AgCuAl (Imm2)
functional: MACE-MPA-0 (machine-learned potential)
mean atomic volume: 15 A^3/atom

Ag2In (Cm), -2.4% biaxial strain in the (001) plane
functional: DFT (PBE)
mean atomic volume: 19 A^3/atom

AgO2 (Fd-3m)
functional: vdW-DF2
mean atomic volume: 17 A^3/atom

Cu5Ag3O4 (Cm), -0.8% axial strain in the [001] direction
functional: DFT (PBEsol)
mean atomic volume: 14 A^3/atom

CuAgZr2Si4 (P-4m2), +0.5% axial strain in the [110] direction
functional: DFT (LDA)
mean atomic volume: 16 A^3/atom

rocksalt titanium(III) nitride (Fm-3m), -1% axial strain in the [001] direction
functional: SevenNet-l3i5 (machine-learned potential)
mean atomic volume: 10 A^3/atom
measured: unstrained TiN (Fm-3m): volume = 9.51 Å³/atom (diffraction)

Bi3Ba4 (I-43d), biaxially strained by -0.75% in the (111) plane
functional: DFT (r2SCAN)
mean atomic volume: 43 A^3/atom
measured: unstrained Bi3Ba4 (I-43d): volume = 41.94 Å³/atom (diffraction)

TaAl3O7 (C222_1)
functional: DFT (PBEsol)
mean atomic volume: 10 A^3/atom

MgAgN (P6_3/mmc)
functional: PET-OMat-S (machine-learned potential)
mean atomic volume: 15 A^3/atom

AgNb (P4/nmm), biaxially strained by -1% in the (001) plane
functional: DFT (PBEsol)
mean atomic volume: 17 A^3/atom

Hf2InCsO6 (P4/mmm)
functional: DFT (PBE)
mean atomic volume: 14 A^3/atom

Bi3SbTe6 (R3m)
functional: rev-vdW-DF2
mean atomic volume: 34 A^3/atom

Ga2AlSb3 (P3m1), P3m1 order with 17% unlike pairs
functional: PBE+D4
mean atomic volume: 29 A^3/atom

Ag2Mg3Li3 (Amm2), biaxially strained by +1% in the (001) plane
functional: PET-OMat-S (machine-learned potential)
mean atomic volume: 19 A^3/atom

AlCu2Co2 (Imm2), -0.5% axial strain in the [100] direction
functional: PET-OMat-S (machine-learned potential)
mean atomic volume: 12 A^3/atom

Al8AgCuNi2Pt4 (Imm2), biaxially strained by +2% in the (001) plane
functional: DFT (PBE)
mean atomic volume: 14 A^3/atom